{"formula": "WSiC2", "sg": "#156", "xc": "SevenNet-0 (machine-learned potential)", "elastic constant C44 [GPa]": 8.65}
{"formula": "Au7Ag", "sg": "#47", "case": "-0.75% uniaxial strain along [001]", "xc": "PBE", "density of states at the Fermi level [states/eV per atom]": 0.281}
{"formula": "K2PbSnO3", "sg": "#5", "xc": "PBEsol", "shortest distance from K to its first shell of neighbours [Å]": 2.780, "longest distance from K to its first shell of neighbours [Å]": 3.000}
{"formula": "SnSiO4", "sg": "#65", "xc": "r2SCAN", "computed band gap [eV]": 2.95}
{"formula": "CoAl", "sg": "R-3m", "case": "no spin", "xc": "BLYP", "volume [Å³/atom]": 12.7}
{"formula": "W2GeSi3", "sg": "#65", "case": "at 5 GPa", "xc": "PET-OMAD-S (machine-learned potential)", "volume [Å³/atom]": 13.5}
{"formula": "4H-SiC", "case": "+4.5% biaxial strain in the (0001) plane", "xc": "PBE", "strain normal to the (0001) plane [%]": -0.757}
{"formula": "YInN2", "sg": "#123", "xc": "PBE", "elastic constant C44 [GPa]": 104.4}
{"formula": "willemite-II Si3N4", "sg": "#220", "case": "-3% biaxial strain in the (110) plane", "measured": "Si3N4 (amorphous): electron mass 0.5 m_e (film, approximate value)", "xc": "GFN1-xTB (tight binding)", "mean electron effective mass [m_e]": 0.72}
{"formula": "GaP", "sg": "#186", "case": "on the lattice of InP", "xc": "PBE", "mean distance to the nearest neighbour [Å]": 2.578, "mean distance from the Ga site to its 4 nearest neighbours [Å]": 2.581}
{"formula": "TaCoAl4", "sg": "R-3m", "xc": "TPSS", "density of states within about 0.2 eV of the Fermi level [states/eV per atom]": 0.643}
{"formula": "NbP", "sg": "#109", "case": "+3% biaxial strain in the (001) plane, other dimensions held", "xc": "PBE", "energy relative to the unstrained cell [meV/atom]": 38.69, "mean in-plane stress, positive in tension [GPa]": 12.33}
{"formula": "InAl3P2As2", "sg": "#6", "case": "+0.8% biaxial strain in the (001) plane", "xc": "PBE+D3(BJ)", "volume [Å³/atom]": 23.1}
{"formula": "NiSi2", "sg": "#225", "measured": "volume 13.17 Å³/atom (diffraction)", "xc": "PBE", "volume [Å³/atom]": 13.6}
{"formula": "Co", "sg": "#225", "measured": "bulk modulus 187 GPa (fcc)", "xc": "RPBE", "bulk modulus [GPa]": 189}
{"formula": "CsLu2CAs", "sg": "#99", "xc": "PBE", "remark": "doubtful", "mean electron effective mass [m_e]": 0.80}